tetragonal Na$_2$MgGeTe$_4$ in I$\bar{4}$2m, #121 / r2SCAN / bulk modulus 22 GPa
clinoenstatite-type MgGeO$_3$ / r2SCAN / electronic permittivity 3.17 / lowest optical vibration at Γ 120 cm⁻¹ / highest vibration at Γ, with the longitudinal shift 900 cm⁻¹
tetragonal La$_{16}$SnSi$_{11}$ in P$\bar{4}$, #81, (1 0 0) face / r2SCAN / surface energy 1.0 J/m2
rhombohedral YSc$_3$Ni$_4$ in R$\bar{3}$m, #166 / r2SCAN / spin polarisation of the current, negative for the minority spin 0.00 % / lowest plasma frequency of any direction 4.42 eV / highest plasma frequency of any direction 4.76 eV / resistivity times mean free path 11.0 10⁻¹⁶ Ω m² / resistivity times mean free path, along the best axis 10.6 10⁻¹⁶ Ω m² / resistivity times mean free path, along the worst axis 11.8 10⁻¹⁶ Ω m²
cubic IrSb$_2$ in Pa$\bar{3}$, #205 / r2SCAN / volume 22 Å³/atom
monoclinic La$_2$O$_2$(O$_2$) in C2/m, #12 / HSE06 / calculated band gap 5.3 eV
SiSeS in P21/c, interstitial H / r²SCAN+rVV10, against HSE06's band edges / defect's deepest level, from the nearer band edge 1.73 eV / defect's donor level, below the conduction-band bottom 1.73 eV / defect's acceptor level, above the valence-band top 1.96 eV / formation energy of interstitial H⁺ at the valence-band top 0.04 eV
rhombohedral ZrTi$_2$C$_2$ in R$\bar{3}$m, #166, dilute-limit Y incorporation / r2SCAN / heat of solution of Y 0.76 eV / heat of solution of Y at saturation 0.76 eV / change of volume by one atom of Y 9.1 Å³
rhombohedral Sb$_8$Se$_3$ in R$\bar{3}$m, #166 / HSE06 / calculated band gap 0.0 eV
monoclinic Li$_3$TaO$_4$ in P2/c, #13 / HSE06 / calculated band gap 6.1 eV; vs experiment: Li3TaO4 (alloy, Fm-3m): band gap = 4.65 eV
KSn3As3 in Pnma / r²SCAN+rVV10 / volume 29 Å³/atom
orthorhombic TaFeP in Pnma, #62 / r²SCAN+rVV10 / formation energy -0.8 eV/atom
rhombohedral BaPb$_3$Te$_4$ in R$\bar{3}$m, #166 / HSE06 with spin-orbit coupling / excess of the least direct gap over the band gap by HSE06 with spin-orbit coupling 0.00 eV / narrowing of HSE06's band gap by spin-orbit coupling 0.90 eV
trigonal Fe$_2$Co$_3$Si in P$\bar{3}$m1, #164 / r²SCAN, from the Fermi surface / mean plasma frequency 5.55 eV
Y3C in Immm / vdW-DF3-opt2 / calculated band gap 0.0 eV
orthorhombic Fe$_6$GaAl$_5$ in Cmmm, #65, (1 0 0) face / r2SCAN / surface energy 1.8 J/m2